Calculated properties

We ran SevenNet-l3i5 (machine-learned potential) on Sn3InO (Pm-3m) (-2% biaxial strain in the (001) plane) (remark: without LO-TO splitting) and found that its top optical phonon is 93 cm-1.

We ran DFT-r2SCAN on MoV (P4/nmm) (4 + 4 superlattice) and found that its theoretical band gap is 0.00 eV.

When BaGaSi (Pmmm) is calculated with DFT-r2SCAN, the energy of formation is -0.56 eV/atom.

We ran DFT-PBEsol on ZnSiN₂ (I4̄2d) (+1% biaxial strain in the (110) plane) and found that its static permittivity is 9.9.

When VB3 (R-3m) (on the lattice of WB3) is calculated with DFT-r2SCAN (remark: without LO-TO splitting), the top optical phonon is 905 cm-1.

When AgMo₄ (P1̄) is calculated with HISS, the volume is 15.7 Å³/atom.

When MgCdHg4Te6 (P3m1) is calculated with DFT-r2SCAN, the volume is 35.2 Å³/atom.

When NbIr (P4/mmm) is calculated with DFT-HSE06, the lowest optical phonon at the zone centre (negative if imaginary) is 149.1 cm⁻¹.

When Al2B4N3P3 (C222) is calculated with PET-OMat-S (machine-learned potential) (remark: without LO-TO splitting), the top optical phonon is 875 cm-1.

We ran DFT-PBEsol on InYSe₃ (Pnma) and found that its lowest optical phonon at the zone centre (negative if imaginary) is -45.18 cm⁻¹.

When ordered MgS₀.₈Se₀.₂ (I4/mmm) is calculated with DFT-PBEsol, the hole mass (harmonic mean over directions) is 0.462 m_e.

We ran PET-OMat-S (machine-learned potential) on BiNiLa (F4̄3m) (+2.4% shear strain between [001] and [110]) and found that its energy relative to the unstrained cell is 1.162 meV/atom and its shear stress is 0.607 GPa.

When ordered Na₀.₅Li₀.₅CaAs₀.₅P₀.₅ (Pm) is calculated with DFT-HSE06, the theoretical band gap is 2.37 eV.

When HgBa₂SOBr₂ (Cm) is calculated with DFT-PBEsol, the transverse speed of sound in a polycrystal is 1.426 km/s and the elastic Debye temperature is 153.1 K.

When M-type TaLuO₄ (-1% uniaxial strain along [001]) is calculated with DFT-r2SCAN, the energy relative to the unstrained cell is 1.090 meV/atom and the uniaxial stress, positive in tension is -2.957 GPa.

When ZnIr₂Zr (P4/mmm) (-1.5% biaxial strain in the (110) plane) is calculated with DFT-r2SCAN (remark: without LO-TO splitting), the top optical phonon is 235 cm-1.

When Sn₂Ba (P6₃/mmc) is calculated with HSEsol+SOC, the density of states within about 0.4 eV of the Fermi level is 0.239 states/eV per atom.

When PdV₄Si₅ (P4/mmm) is calculated with r²SCAN+SOC, the volume is 13.0 Å³/atom.

When Sr2SSe (P4/mmm) is calculated with DFT-PBEsol (remark: without LO-TO splitting), the top optical phonon is 180 cm-1.

We ran DFT-PBEsol on MgCa₃Se₄ (Pm3̄m) (remark: doubtful) and found that its mean electronic relative permittivity is 6.335 and its long-wavelength refractive index (mean over directions) is 2.517.

We ran r²SCAN+D4 on BiLaCs₂Se₄ (P2/m) (remark: doubtful: it includes the strain energy of another functional's geometry) and found that its energy of formation is -1.49 eV/atom.

We ran DFT-r2SCAN on MgYInCu (F-43m) and found that its volume is 21.1 Å³/atom.

We ran DFT-HSE06 on NiLiCsF₆ (P312) (remark: without LO-TO splitting) and found that its top optical phonon is 670 cm-1.

We ran DFT-PBEsol on GaCuNiRh (F4̄3m) and found that its theoretical band gap is 0.00 eV.

We ran DFT-r2SCAN on Al₃Ga₂O₈ (C2/m) and found that its lattice constant a is 9.728 Å, its lattice constant b is 5.710 Å, its lattice constant c is 4.896 Å, its density is 4.580 g/cm³, its mean distance to the nearest neighbour is 1.855 Å and its β of the conventional cell is 111.8 °.

We ran OFR2 on CrWSi₂C₄ (P3m1) (on the lattice of WMoSi2C4) and found that its density of states within about 0.2 eV of the Fermi level is 0.309 states/eV per atom, its spin polarisation near the Fermi level is 38.65 % and its largest spin moment on one atom is 2.235 μB.

We ran DFT-r2SCAN on YFe2GeSi (I4mm) (remark: doubtful: it relaxed to a cell whose proportions differ from the given one's by over 8%) and found that its net moment is 1.02 μB/atom.

We ran DFT-r2SCAN on Ga₂S₂Te (I4₁md) (+1.5% biaxial strain in the (110) plane, other dimensions held) and found that its lowest optical phonon at the zone centre (negative if imaginary) is 50.22 cm⁻¹, its mean electronic relative permittivity is 5.678 and its long-wavelength refractive index (mean over directions) is 2.383.

When CdI2-type SiS₂ is calculated with HSE06+D3(BJ) (remark: without LO-TO splitting), the top optical phonon is 601 cm-1. When SiS2 (bulk chain structure of edge-sharing tetrahedra, Ibam) is measured, the highest zone-centre phonon is 630 cm⁻¹ (Raman).

We ran r²SCAN+D3(BJ)-ATM on LuLiC₂O₆ (R3̄) and found that its mean electronic relative permittivity is 2.899, its long-wavelength refractive index (mean over directions) is 1.703 and its birefringence (extraordinary less ordinary index) is -0.215.

We ran DFT-r2SCAN on MnSrCs₂Br₆ (P3̄m1) and found that its mean electron mass is 1.88 m_e.

When InSr₃O (Pm3̄m) (-2% biaxial strain in the (001) plane) is calculated with SevenNet-l3i5 (machine-learned potential), the lowest optical phonon at the zone centre (negative if imaginary) is 66.60 cm⁻¹.